First-principles data

Task: estimate the HSE06+D3(BJ) result for SiS2 [P21/c].
Answer: average volume per atom 21.8 Å^3/atom
Experiment gives SiS2 (I-42d) a volume of 21.34 Å³/atom (diffraction).

Task: estimate the HISS result for tetragonal CaCo$_2$SbSi [I4mm].
Answer: average volume per atom 16.6 Å^3/atom

Task: estimate the DFT (r2SCAN) result for monoclinic As$_3$B$_2$In$_2$P [Cm].
Answer: average volume per atom 19.7 Å^3/atom

Q: What does hybrid DFT (HSE06) give for rhombohedral Al$_5$As$_3$N$_2$ [R3m]?
A: The average volume per atom is 17.4 Å^3/atom.

Task: estimate the PET-OMat-S (machine-learned potential) result for rhombohedral zirconium niobium carbide (ZrNbC$_2$) [R3m].
Answer: average volume per atom 12.5 Å^3/atom

Task: estimate the DFT (LDA) result for tetragonal Al$_2$GeS [I$\bar{4}$2d] ((110) biaxial strain, ε = -1.5%).
Answer: average volume per atom 20.7 Å^3/atom

Task: estimate the DFT (r2SCAN) result for tetragonal gallium aluminum arsenide (Ga$_2$AlAs$_3$) [I$\bar{4}$m2] (at a pressure of 1 GPa).
Answer: average volume per atom 22.5 Å^3/atom

Q: What does DFT (PBEsol) give for cubic strontium indium oxide (Sr$_3$InO) [Pm$\bar{3}$m] ((001) biaxial strain, ε = +2%)?
A: The average volume per atom is 27.6 Å^3/atom.

Task: estimate the DFT (LDA) result for rhombohedral ordered In$_{0.2}$Al$_{0.8}$P [R3m].
Answer: average volume per atom 20.9 Å^3/atom

Q: What does MS0 give for orthorhombic Ag$_2$CaGeS$_4$ [I222] (ε_[100] = +1.5%, uniaxial)?
A: The average volume per atom is 22.6 Å^3/atom.

Task: estimate the hybrid DFT (HSE06) result for rhombohedral copper aluminum gallium oxide (CuAl$_2$Ga$_3$O$_8$) [R3m].
Answer: average volume per atom 9.9 Å^3/atom

Task: estimate the DFT (PBEsol) result for tetragonal ordered Cs$_{1.5}$Rb$_{0.5}$Se [P$\bar{4}$m2] (at a pressure of 0.5 GPa).
Answer: average volume per atom 44.9 Å^3/atom